DFT results

| compound | space group | system | theory | V/N [Å^3/atom] | measured |
|---|---|---|---|---|---|
| simple cubic Bi | - | - | PBEsol+D3(BJ) | 32 | Bi (R-3m): volume = 35.38 Å³/atom (diffraction) |
| WAl3 | I4/mmm | - | rev-vdW-DF2 | 15 | - |
| trigonal In2NiSn | P3m1 | - | GGA-PBE | 23 | - |
| monoclinic AlGa2P3O12 | C2 | +2% strain applied along the [010] axis | PET-OMat-S (machine-learned potential) | 14 | - |
| trigonal Cd2HgZn3Te6 | P3m1 | P3m1 site ordering, fraction of unlike pairs = 10% | GGA-PBEsol | 31 | - |
| Bi2CdS4 | I-42d | at 4 GPa | GGA-PBE | 25 | - |
| orthorhombic TiNbO4 | Cmmm | -1.5% strain applied along the [100] axis | r²SCAN | 11 | - |
| tetragonal Ca3NiReSe7 | I4mm | at 4.5 gigapascals | GGA-PBEsol | 21 | - |